Calculated properties

Crystal, Symmetry, Case, Theory, Remark, Result, measured
CoPt₉Pd₂, No. 123, -, vdW-DF2, not the ground state, DOS within ~0.4 eV of EF 1.423 states/eV per atom; near-EF spin polarization -13.51 %; largest single-site spin moment (m_max) 1.921 Bohr magnetons, -
Ag₂ClBr, No. 42, "(110) surface, 8.1 Å thick", DFT (PBEsol), -, electron affinity (EA) 3.8 eV, -
kesterite Cu₂ZnGeS₄, No. 82, "palladium substituting for zinc, 1 out of 5", r2SCAN meta-GGA, -, computed max. energy gap near EF 0.605 eV; computed gap between the highest occupied and lowest unoccupied levels 0.000 eV, "undoped Cu2ZnGeS4 (I-4): band gap = 2.25 eV (single crystal, spectroscopic ellipsometry at room temperature)"
Ta₂PdS₆, No. 12, "tellurium substituting for sulfur (site 2 of 3), 1 out of 18", r2SCAN+D3(BJ), -, a-axis lattice constant 12.10 angstrom; lattice constant b 3.296 angstrom; c 10.21 angstrom; mean dopant–neighbour distance over the 3 closest atoms 2.719 angstrom; ΔV_atom/V_atom 3.771 %, -
Pt7In, Fm-3m, "Ga substituting for In, 1 in 8", SG4, -, DOS within ~0.4 eV of EF 1.146 states/eV per atom, -
Cd7Se5Te2, R3m, "Li substituting for Cd (site 7 of 7), 1 in 21", HSE06 hybrid DFT, -, computed gap between the highest occupied and lowest unoccupied levels 0.000 eV, -
LaPdCuZn, R3m, "Al substituting for Zn, 1 in 8", r2SCAN meta-GGA, -, a-axis lattice constant 4.361 angstrom; c 14.65 angstrom; mean dopant–neighbour distance over the 6 closest atoms 2.566 angstrom; ΔV_atom/V_atom 0.354 %, -
In₅Ga₃Te₄Se₄, No. 156, "phosphorus substituting for selenium (site 2 of 4), 1 out of 12", rVV10, -, substitution energy 1.2 eV, -
Cu₆InO₈, No. 225, "carbon substituting for oxygen, x_C = 3.12%", HSE12, "doubtful: the k-mesh, or the interpolation on it, may be too coarse", DOS within ~0.4 eV of EF 0.246 states/eV per atom, -
Pd₅Au, No. 12, "(100) surface, 4.5 Å thick", DFT (PBEsol), -, specific surface energy 1.6 J/m2, -
Sc₄NiPt₃Se₁₄, No. 166, -, HSE06 hybrid DFT, -, computed Eg 0.0 eV, -
Mg₃Y₃Pt₂Al, No. 157, "neutral platinum vacancy defect, 54-atom supercell, elemental reference states", DFT (PBEsol), -, defect formation energy 2.9 eV, -
Ti₄CuGaN₂, No. 187, "(112̄0) surface, 5.9 Å thick", DFT-LDA, -, DOS within ~0.2 eV of EF 0.735 states/eV per atom, -
MnRh6Al5, Cmmm, -, HSE06 hybrid DFT, -, computed Eg 0.0 eV, -
CuPN2, I-42d, "Be substituting for Cu, 1 in 8", DFT (PBEsol), -, substitution energy 0.3 eV, -
LaCuO3, Imma, "neutral O vacancy (6-fold site), 40-atom cell", HSE12s, -, DOS within ~0.4 eV of EF 0.156 states/eV per atom, -
Zr5Ge3O, P-31m, "Pb substituting for Zr (8-fold site), 1 in 30", DFT-LDA, doubtful: it includes the strain energy of another functional's geometry, substitution energy 3.7 eV, -
PdNi₂, No. 164, -, DFT (PBEsol), -, stiffness matrix element C13 133.8 GPa; stiffness matrix element C33 366.6 GPa; stiffness matrix element C44 73.29 GPa; largest single-site spin moment (m_max) 0.753 Bohr magnetons; polycrystalline Poisson's ratio ν (Hill average) 0.322; longitudinal wave speed cL in a polycrystal 5.664 km s⁻¹, -
MnCoTe2, P-4m2, -, rVV10, doubtful, magnetization M 0.5 μ_B/atom, -
Sr₄Mg₃Ag, No. 123, -, DFT (PBEsol), -, compression modulus 24 GPa, -
SrP₂, No. 14, -, sX-LDA, -, computed min. direct gap 1.103 eV, smallest direct gap = 1.5 eV (UV-vis spectroscopy)
Y₇Ga₃N₂, No. 10, "silicon substituting for gallium (12-fold site), 1 out of 6", r2SCAN meta-GGA, -, a-axis lattice constant 4.741 angstrom; lattice constant b 4.589 angstrom; c 12.19 angstrom; mean dopant–neighbour distance over the 12 closest atoms 3.324 angstrom; ΔV_atom/V_atom -0.886 %, -
cubic quadruple perovskite Mn₇CdO₁₂, -, "neutral manganese vacancy defect (6-fold site), 40-atom supercell, elemental reference states", HSE06 hybrid DFT, doubtful: it includes the strain energy of another functional's geometry, defect formation energy 4.6 eV, -
Cu₅In, No. 65, "(100) surface, 5.7 Å thick", HSE06 hybrid DFT, -, DOS within ~0.2 eV of EF 0.253 states/eV per atom, -